Formula; Symmetry; Theory; Atomic volume [Å³/atom]; measured
EuAuP; P6_3/mmc, no. 194; r2SCAN; 22.0; volume = 22.17 Å³/atom (diffraction)
NaReOCl4; P1; r2SCAN+rVV10; 22.6; -
EuAlSi; P-6m2; r2SCAN; 22.8; -
Ba3VO5; I4/mcm, no. 140; r2SCAN; 17.4; -